crystal; symmetry; system; method; result; experiment
indium gallium aluminum nitride (InGaAl2N4); No. 111; -; GGA-PBE; lowest optical phonon at the zone centre (negative if imaginary) 151.3 cm⁻¹; -
TiMo3 intermetallic; No. 166; -; EAM (force field); bulk modulus 213 GPa; -
hcp Al; No. 194; (0001)-plane biaxial strain: -0.5%; r²SCAN; "density of states within about 0.2 eV of the Fermi level 0.381 states/eV per atom; mean Fermi velocity 15.19 10⁵ m/s"; -
Cd3Se2Te2Zn; No. 38; -; vdW-DF-cx; electron effective mass 0.06 m_e; -
GeN8Si5; No. 6; (001)-plane biaxial strain: -2.4%; GFN1-xTB (tight binding); theoretical smallest direct gap 4.178 eV; -
half-Heusler HfPdSn; F-43m; -; GGA-PBE; volume 21.4 Å³/atom; volume 20.83 Å³/atom (diffraction)
yttrium indium nitride (YInN2); No. 166; -; GGA-PBEsol; "shear modulus (Hill average) 86.08 GPa; Young's modulus (Hill average) 221.4 GPa; elastic constant C11 327.6 GPa; elastic constant C12 110.2 GPa; elastic constant C13 94.22 GPa"; -
C4GePb5; No. 160; -; MACE-MPA-0 (machine-learned potential); "shear modulus (Hill average) 20.18 GPa; Young's modulus (Hill average) 54.96 GPa; elastic constant C11 106.2 GPa; elastic constant C12 48.87 GPa; elastic constant C13 48.96 GPa; elastic constant C33 91.12 GPa"; -